At the r²SCAN+rVV10 level, NiIrBaAs$_{2}$ (space group I$\bar{4}$m2) shows a formation energy of -0.70 eV/atom.
According to r2SCAN, the (0001) surface plane of Co$_{9}$NbTa$_{2}$ (space group R$\bar{3}$m) (18.5 Å slab) has a net magnetic moment of 0.51 μB/atom.
At the SOGGA11 level, a neutral Ga vacancy (next to 7 Rh and 1 Ru) in Ga$_{3}$Rh$_{2}$Ru (space group P$\bar{3}$m1) (36-atom supercell, referenced to the pure elements) (remark: doubtful: it includes the strain energy of another functional's geometry) shows a formation energy of 1.68 eV.
According to PBEsol, Be$_{8}$PO$_{7}$ (space group Cc) (middle one of the dopant pairs) has a net spin moment of the cell of 2 μB and a largest spin moment on one atom of 0.311 μB.
At the r²SCAN+rVV10 level, the (100) surface plane of NiTiGe$_{2}$ (space group P4/nmm) (11.0 Å slab) shows a surface energy of 1.96 J/m2.
According to r²SCAN+D4, N substituting for O in CaLa2O4 (space group Fd-3m) (1 in 32) has a substitution energy of 5.78 eV.
At the PET-OMat-S (machine-learned potential) level, Bi on the Te site (site 1 of 4) in GaIn$_{7}$Te$_{4}$Se$_{4}$ (space group Pm) (substituted fraction x = 1/8) (remark: doubtful: it includes the strain energy of another functional's geometry) shows a substitution energy of 1.45 eV.
At the r2SCAN level, a neutral Y vacancy in Pd$_{4}$YP$_{2}$ (space group P4$_{2}$/mnm) (28-atom supercell, referenced to the pure elements) shows a formation energy of 4.19 eV.
At the HSE06 level, the (001) surface plane of In$_{2}$PdSc (space group Cmcm) (14.5 Å slab) shows a computed band gap of 0.00 eV.
At the MS1 level, the (100) surface plane of ScSrP (space group P4/nmm) (16.6 Å slab) (remark: doubtful: it includes the strain energy of another functional's geometry) shows a surface energy of 0.77 J/m2.
At the optB88-vdW level, ordered Sn$_{0.125}$Ge$_{0.875}$ (space group Imm2) shows a density of states within about 0.4 eV of the Fermi level of 0.088 states/eV per atom.
According to r²SCAN+rVV10, MoBr2Cl2 (space group C2/m) has a density of states within about 0.4 eV of the Fermi level of 0.331 states/eV per atom, a spin polarisation near the Fermi level of 92.22 %, a shear modulus (Hill average) of 11.61 GPa, a Young's modulus (Hill average) of 29.84 GPa, a largest spin moment on one atom of 0.729 μB and an energy of mixing from MoBr4 and MoCl4 in the C2/m structure of -10.28 meV/atom.
At the vdW-DF2 level, Al$_{6}$PtNiCo$_{4}$ (space group C2/m) (remark: doubtful: it includes the strain energy of another functional's geometry) shows a formation energy of -0.56 eV/atom.
At the HSE03 level, Sn$_{8}$AuAg$_{23}$ (space group P4/mmm) (remark: doubtful) shows a density of states within about 0.4 eV of the Fermi level of 0.257 states/eV per atom.
According to GAM, a neutral Zr vacancy (site 1 of 4) in Zr$_{7}$CN$_{6}$ (space group C2/m) (42 atoms per supercell) has a density of states within about 0.4 eV of the Fermi level of 0.277 states/eV per atom.
At the r²SCAN+SOC level, a neutral Ga-on-La antisite in La2Rh4GaSn3 (space group P-4m2) (30-atom cell, from the pure elements) (remark: doubtful: it includes the strain energy of another functional's geometry) shows a formation energy of 2.75 eV.
According to PBEsol, the (11-20) surface of Mg2Cd3S4Te (space group R3m) (4.2 Å film) has a computed band gap of 2.32 eV.
According to HSE06, ordered MgSe$_{0.25}$Te$_{0.75}$ (space group Amm2) has a volume of 31.7 Å³/atom.
At the PBEsol level, Mo substituting for Hf in Hf2Co3NiSi4 (space group P-4m2) (1 in 8) (remark: doubtful) shows a net spin moment of the cell of 2.321 μB.
At the PET-OMAD-S (machine-learned potential) level, Cd on the Al site (next to 6 Ni) in AlCuNiZr (space group P$\bar{3}$m1) (substituted fraction x = 1/8) shows a substitution energy of 1.41 eV.
According to vdW-DF3-opt1, the (100) surface plane of In$_{3}$PtBa (space group P4/nmm) (9.6 Å slab) has a work function of 3.74 eV.
At the SevenNet-0 (machine-learned potential) level, Bi on the Te site (next to 1 Cd and 3 Zn) in Zn$_{2}$Cd$_{2}$S$_{3}$Te (space group P3m1) (substituted fraction x = 1/6) shows a substitution energy of 1.27 eV.
According to HSE06, In on the Zn site (next to 4 S) in Zn$_{2}$Mg$_{2}$S$_{3}$Se (space group R3m) (substituted fraction x = 1/8) has a computed gap between filled and empty levels of 0.000 eV.
At the r²SCAN+D3(BJ) level, a neutral Hf vacancy (next to 6 Se) in Zr$_{2}$Hf$_{3}$S$_{6}$Se$_{4}$ (space group P3m1) (45 atoms per supercell) (remark: doubtful: the moment doesn't fit the electron count, so bands are partly filled on this k-mesh) shows a net spin moment of the cell of 3 μB and a largest spin moment on one atom of 0.381 μB.
At the TM level, a neutral Si vacancy (next to 3 Ge and 1 Sn) in ordered Sn$_{0.4}$Si$_{0.2}$Ge$_{0.4}$ (space group P1) (30 atoms per supercell) shows a density of states within about 0.4 eV of the Fermi level of 0.197 states/eV per atom.
At the r²SCAN+rVV10 level, the (11-20) surface of Sc4PtNi3 (space group R-3m) (11.2 Å film) (remark: doubtful: it includes the strain energy of another functional's geometry) shows a surface energy of 1.62 J/m2.
According to HSE06, YLa$_{5}$As$_{6}$ (space group C2/m) (remark: doubtful: it includes the strain energy of another functional's geometry) has a formation energy of -1.80 eV/atom.
In the lab, bulk Co (A1, Fm-3m) shows a band gap of 0 eV (metallic, no gap). At the LDA level, the (110) surface plane of β-Co (11.0 Å slab) shows a computed band gap of 0.00 eV.
In the lab, CrBaO4 (Pnma) shows a volume of 15.38 Å³/atom (diffraction). At the PET-OMat-S (machine-learned potential) level, CrBaO$_{4}$ (space group I4$_{1}$/amd) shows a volume of 18.4 Å³/atom.
According to SOGGA, In$_{2}$Pd$_{5}$FeMg$_{6}$ (space group C2/m) (dopants far apart) has a density of states within about 0.4 eV of the Fermi level of 0.529 states/eV per atom, a spin polarisation near the Fermi level of -33.44 %, a net spin moment of the cell of 3.343 μB and a largest spin moment on one atom of 2.167 μB.
At the r2SCAN level, the (110) surface plane of CrNaK$_{2}$F$_{6}$ (space group Fm$\bar{3}$m) (8.8 Å slab) shows an electron affinity of 2.44 eV.
At the PBEsol+DMFT level, a neutral Fe-on-Zr antisite defect in FeZr (space group Pm$\bar{3}$m) (32 atoms per supercell) shows a largest lasting moment of a d shell in the paramagnet of 2.597 μB and a largest instantaneous moment of a d shell of 2.818 μB.